At the GGA-PBEsol level, a 2D sheet of dibismuth tritelluride shows an electron affinity of 4.46 eV.
According to GGA-PBE, TaNb3CP3 (R3m) has a density of states within about 0.2 eV of the Fermi level of 0.546 states/eV per atom.
According to MACE-MPA-0 (machine-learned potential), hexagonal Mo3 Ni4 W1 (P-6m2, No. 187) has an elastic constant C44 of 54.33 GPa, a Poisson's ratio (Hill average) of 0.425, a longitudinal speed of sound in a polycrystal of 5.478 km/s, a transverse speed of sound in a polycrystal of 1.979 km/s and an elastic Debye temperature of 282.2 K.
According to PET-MAD-S 1.6 (machine-learned potential), cubic Pb4 Se1 Te3 (Pm-3m, No. 221) ([110] axis strained uniaxially by -1%) has a volume of 33.8 Å³/atom.
According to r²SCAN, tetragonal C1 N1 Nb2 (P4/nmm, No. 129) has a calculated band gap of 0.00 eV.
According to PW91, monoclinic Ba1 I1 P1 (Cc, No. 9) (+2.4% biaxial strain in (010), no Poisson relaxation) has an energy relative to the unstrained cell of 8.590 meV/atom and a mean in-plane stress, positive in tension of 1.436 GPa.
At the GGA-PBE level, orthorhombic Mo1 W1 (Imma, No. 74) shows a volume of 16.0 Å³/atom.
At the MACE-MPA-0 (machine-learned potential) level, trigonal Bi1 Ga2 In1 O6 (P-3m1, No. 164) shows an energy of formation of -1.73 eV/atom.
At the PBE+SOC level, CeO (Fm-3m) (-0.5% biaxial strain in the (111) plane) shows a mean Fermi velocity of 1.604 10⁵ m/s.
According to GGA-PBEsol, tetragonal titanium(IV) oxide (P42/nmc, No. 137) has a volume of 9.7 Å³/atom. When TiO2 (P42/mnm) is measured, the volume is 10.38 Å³/atom (diffraction).
According to PBE0, Ca2NH (P-3m1) has a calculated smallest direct gap of 3.459 eV.
According to PBEsol+D3(BJ), SrGa2 (P6/mmm) has a density of states within about 0.2 eV of the Fermi level of 0.474 states/eV per atom and a mean Fermi velocity of 5.275 10⁵ m/s.